Simulation summary

C4H8I4Sn [P-421c], (110) in-plane biaxial strain of +1% / HSE06+D3 / unit-cell edge length a 9.530 Å / c 7.466 Å / ρ 3.343 g/cm3 / nearest-neighbor distance averaged over all atoms 1.396 Å / shortest center-to-vertex distance in the H coordination polyhedron 1.087 Å / longest H–neighbour distance in the first coordination sphere 1.088 Å [lab value: unstrained C4H8I4Sn (P-421c): a = 9.402, c = 7.405 Å (298 K, diffraction)]
Cd4SSe2Te [R3m] / r2SCAN meta-GGA / me* 0.09 mₑ
C4HAs5 [P21/c] / r2SCAN+D3(BJ) / ρ 4.344 g/cm3 / nearest-neighbor distance averaged over all atoms 1.652 Å / unit-cell edge length a 7.005 Å / b 10.10 Å / c 9.162 Å / cell angle beta (conventional cell) 92.39 degrees
NbTaCaBaO6 [F-43m], at the lattice parameters of BaSrTaNbO6 / PBEsol+DMFT / calculated bandgap 0.00 eV
In3Au2Sb2 [Fmm2], 6 GPa / DFT (PBEsol) / DOS within ~0.2 eV of EF 0.400 states/eV per atom
Mo5NbTiTa [I4mm] / PET-OMat-S (machine-learned potential) / bulk modulus B0 211 GPa
MnFe2Cd [P4/mmm] / r2SCAN meta-GGA / V/N 14.7 Å3/atom
Ti2Mo2C3 [R-3m], on the lattice of Zr2Mo2C3 / HSE06 hybrid DFT / DOS within ~0.2 eV of EF 0.449 states/eV per atom
GaNBr [C2/m] / rVV10 (remark: without LO-TO splitting) / highest phonon wavenumber at q = 0 (without LO–TO splitting) 2313 1/cm
orthorhombic SiSe2 [Ibam], +3% biaxial strain in the (001) plane, other dimensions held / HSE06@PBE / calculated bandgap 2.80 eV [lab value: unstrained SiSe2 (phase not stated): band gap = 2.4 eV]
WRh2MnO8 [Cmmm], (100) in-plane biaxial strain of -2.4% / DFT (PBEsol) / DOS within ~0.4 eV of EF 0.418 states/eV per atom / DOS spin polarization near EF 11.53 % / largest on-site spin moment 2.190 μ_B / energy relative to the unstrained structure 24.28 meV atom⁻¹ / average in-plane stress (σxx + σyy)/2 (tensile > 0) -15.89 GPa
AlIn4Sb2As3 [R3m] / AM05 (remark: doubtful: it includes the strain energy of another functional's geometry) / ΔHf -0.15 eV/atom
L12 Pd3Sn [Pm-3m], +3% biaxial strain in the (111) plane / rSCAN / energy relative to the unstrained structure 21.93 meV atom⁻¹ / average in-plane stress (σxx + σyy)/2 (tensile > 0) 6.790 GPa
Cd6S2SeTe3 [Cm], +2% equibiaxial strain in (001), other strain components zero / r2SCAN meta-GGA / me* 0.10 mₑ
Hf3Sn [P63/mmc] / DFT (PBEsol) / DOS within ~0.2 eV of EF 0.734 states/eV per atom
Zn5MgTe6 [P3m1] / HSE06 hybrid DFT / calculated direct band gap 2.253 eV / hole effective mass mh* harmonically averaged over directions 0.314 mₑ